DFT results

Crystal & Symmetry & Case & Theory & Result & measured \\
\hline
filled skutterudite Fe$_{4}$P$_{12}$Sm & - & - & PBE & length of lattice vector a 7.796 angstrom & a = 7.803 Å (filled skutterudite) \\
HfZrCrN3 & P3m1 & -0.75% uniaxial strain along [1-100] & PBEsol & length of lattice vector a 3.134 angstrom; lattice constant c 7.326 angstrom; calculated density 9.647 g cm⁻³; ⟨d$_{NN}$⟩ 2.148 angstrom; minimum first-shell distance around Hf 2.185 angstrom; maximum first-shell bond length around hafnium 2.232 angstrom & - \\
hexagonal NiHI & P6$_3$/mmc & uniaxially strained by -1.5% along [0001] & PBE & length of lattice vector a 4.412 angstrom; lattice constant c 6.360 angstrom; calculated density 5.780 g cm⁻³; ⟨d$_{NN}$⟩ 1.909 angstrom; minimum first-shell distance around H 1.590 angstrom; maximum first-shell bond length around hydrogen 1.590 angstrom & - \\
orthorhombic ZnIn$_2$Se$_4$ (zinc indium selenide) & Aem2 & ε$_{biax}$ = +2.4% in the (001) plane & PBEsol & length of lattice vector a 8.228 angstrom; lattice constant b 8.235 angstrom; lattice constant c 11.19 angstrom; calculated density 5.352 g cm⁻³; ⟨d$_{NN}$⟩ 2.530 angstrom; minimum first-shell distance around Se 2.460 angstrom & unstrained ZnIn2Se4 (defect chalcopyrite, I-4): density 5.44 g/cm³ \\
MgSiO3 & R32 & -1.2% uniaxial strain along [1-100] & PBE & length of lattice vector a 4.856 angstrom; lattice constant c 12.92 angstrom; calculated density 3.758 g cm⁻³; ⟨d$_{NN}$⟩ 1.848 angstrom; minimum first-shell distance around Si 1.810 angstrom; maximum first-shell bond length around silicon 1.844 angstrom & unstrained MgSiO3 (enstatite, Pbca): density 3.2 g/cm³ (approximate value) \\
tetragonal Nb$_4$N$_3$ & - & - & PBEsol & length of lattice vector a 4.352 angstrom; lattice constant c 8.570 angstrom; calculated density 8.462 g cm⁻³; ⟨d$_{NN}$⟩ 2.152 angstrom & a = 4.386, c = 8.683 Å (γ); NbN0.75 (alloy, γ, I4/mmm): density 8.32 g/cm³ (pycnometric) \\
Hg3STe2 & P3m1 & +1.5% uniaxial strain along [0001] & PBEsol & length of lattice vector a 4.443 angstrom; lattice constant c 11.11 angstrom; calculated density 7.773 g cm⁻³; ⟨d$_{NN}$⟩ 2.689 angstrom; minimum first-shell distance around S 2.544 angstrom; maximum first-shell bond length around sulfur 2.659 angstrom & - \\
monoclinic Ta$_2$Nb$_2$V$_2$C$_5$N & Pm & ε$_{biax}$ = -1% in the (001) plane & PBEsol & length of lattice vector a 4.985 angstrom; lattice constant b 5.772 angstrom; lattice constant c 5.086 angstrom; calculated density 9.259 g cm⁻³; ⟨d$_{NN}$⟩ 2.072 angstrom; minimum first-shell distance around Nb 2.133 angstrom & - \\
Ge3Si3N8 & C2 & +0.8% uniaxial strain along [001] & PBEsol & length of lattice vector a 9.390 angstrom; lattice constant b 6.622 angstrom; lattice constant c 6.629 angstrom; calculated density 4.701 g cm⁻³; ⟨d$_{NN}$⟩ 1.765 angstrom; minimum first-shell distance around Ge 1.835 angstrom & - \\
α-tin & Fd$\bar{3}$m & - & PBEsol & length of lattice vector a 6.529 angstrom; calculated density 5.667 g cm⁻³; ⟨d$_{NN}$⟩ 2.827 angstrom & a = 6.46 Å (diamond, gray tin), density 5.75 g/cm³ (gray tin) \\
rhombohedral Ga$_3$PO$_7$ & R3m & ε$_{biax}$ = +2% in the (0001) plane & PBE & length of lattice vector a 8.185 angstrom; lattice constant c 6.704 angstrom; calculated density 4.510 g cm⁻³; ⟨d$_{NN}$⟩ 1.743 angstrom; minimum first-shell distance around O 1.532 angstrom; maximum first-shell bond length around oxygen 1.931 angstrom & unstrained Ga3PO7 (trigonal, R3m): a = 7.885, c = 6.727 Å, density 4.843 g/cm³ (calculated from X-ray cell) \\
trigonal SnHf$_2$MoS$_8$ & P3m1 & under an applied pressure of 8 GPa & PBE+D3(BJ) & length of lattice vector a 3.426 angstrom; lattice constant c 21.23 angstrom; calculated density 6.373 g cm⁻³; ⟨d$_{NN}$⟩ 2.476 angstrom; minimum first-shell distance around Sn 2.499 angstrom; maximum first-shell bond length around tin 2.505 angstrom & - \\
half-Heusler TiCoAs & - & - & PBEsol & length of lattice vector a 5.538 angstrom; calculated density 7.107 g cm⁻³; ⟨d$_{NN}$⟩ 2.398 angstrom; minimum first-shell distance around Co 2.398 angstrom; maximum first-shell bond length around cobalt 2.398 angstrom & - \\
rhombohedral ordered Sn$_{0.5}$Ge$_{0.5}$ & R$\bar{3}$m & uniaxially strained by +1.5% along [11$\bar{2}$0] & PBE & length of lattice vector a 4.392 angstrom; lattice constant c 21.45 angstrom; calculated density 5.269 g cm⁻³; ⟨d$_{NN}$⟩ 2.596 angstrom; minimum first-shell distance around Ge 2.502 angstrom; maximum first-shell bond length around germanium 2.701 angstrom & - \\
TaWCN & Pmm2 & - & PBE & length of lattice vector a 2.869 angstrom; lattice constant b 2.952 angstrom; lattice constant c 5.094 angstrom; calculated density 15.04 g cm⁻³; ⟨d$_{NN}$⟩ 2.204 angstrom & - \\
monoclinic HfGeSiN$_4$ & Cm & ε$_{biax}$ = +1.2% in the (001) plane & PBE & length of lattice vector a 10.13 angstrom; lattice constant b 6.166 angstrom; lattice constant c 6.201 angstrom; calculated density 6.887 g cm⁻³; ⟨d$_{NN}$⟩ 1.859 angstrom; minimum first-shell distance around Hf 2.037 angstrom & - \\
orthorhombic CdSn$_3$O$_4$ & Pmm2 & under an applied pressure of 4.5 GPa & r²SCAN+D3(BJ) & length of lattice vector a 3.683 angstrom; lattice constant b 7.607 angstrom; lattice constant c 4.416 angstrom; calculated density 7.146 g cm⁻³; ⟨d$_{NN}$⟩ 2.151 angstrom & - \\
LaFe3Sn2 & P6/mmm & +0.8% biaxial strain in the (0001) plane & PBE & length of lattice vector a 5.691 angstrom; lattice constant c 4.220 angstrom; calculated density 7.630 g cm⁻³; ⟨d$_{NN}$⟩ 2.776 angstrom; minimum first-shell distance around Sn 2.674 angstrom; maximum first-shell bond length around tin 2.674 angstrom & - \\
CdZn5O6 & P3m1 & at 12 GPa & PBE & length of lattice vector a 3.230 angstrom; lattice constant c 16.01 angstrom; calculated density 6.144 g cm⁻³; ⟨d$_{NN}$⟩ 1.961 angstrom; minimum first-shell distance around Cd 2.131 angstrom; maximum first-shell bond length around cadmium 2.172 angstrom & - \\
orthorhombic Sr$_2$Zr$_2$As$_3$Cl$_3$ & Amm2 & - & PBE & length of lattice vector a 6.261 angstrom; lattice constant b 6.539 angstrom; lattice constant c 13.27 angstrom; calculated density 4.211 g cm⁻³; ⟨d$_{NN}$⟩ 2.763 angstrom & - \\
antimonselite (antimony selenide) & - & ε$_{biax}$ = -2.25% in the (100) plane & r²SCAN+D3(BJ) & length of lattice vector a 12.32 angstrom; lattice constant b 3.896 angstrom; lattice constant c 11.27 angstrom; calculated density 5.899 g cm⁻³; ⟨d$_{NN}$⟩ 2.651 angstrom; minimum first-shell distance around Sb 2.609 angstrom & Sb2Se3 (Pnma): a = 11.788, b = 3.979, c = 11.635 Å (300 K, powder XRD, on the paper's own axes); unstrained Sb2Se3 (orthorhombic, Pnma): density 5.81 g/cm³ \\
orthorhombic Nb$_3$Mo$_3$PtAl & Pmm2 & ε$_{biax}$ = -2.25% in the (100) plane & PBEsol & length of lattice vector a 5.083 angstrom; lattice constant b 4.931 angstrom; lattice constant c 4.930 angstrom; calculated density 10.60 g cm⁻³; ⟨d$_{NN}$⟩ 2.540 angstrom; minimum first-shell distance around Nb 2.433 angstrom & - \\
monoclinic EuZnAlP$_2$ & P2$_1$/m & - & PBE & length of lattice vector a 6.594 angstrom; lattice constant b 4.180 angstrom; lattice constant c 7.202 angstrom; calculated density 5.124 g cm⁻³; ⟨d$_{NN}$⟩ 2.528 angstrom; angle between the a and c axes of the conventional cell 90.03 degrees & - \\
SnPt2Se6 & P-3m1 & -0.8% uniaxial strain along [1-100] & PBE+D3(BJ) & length of lattice vector a 3.777 angstrom; lattice constant c 15.66 angstrom; calculated density 8.391 g cm⁻³; ⟨d$_{NN}$⟩ 2.588 angstrom; minimum first-shell distance around Pt 2.520 angstrom; maximum first-shell bond length around platinum 2.535 angstrom & - \\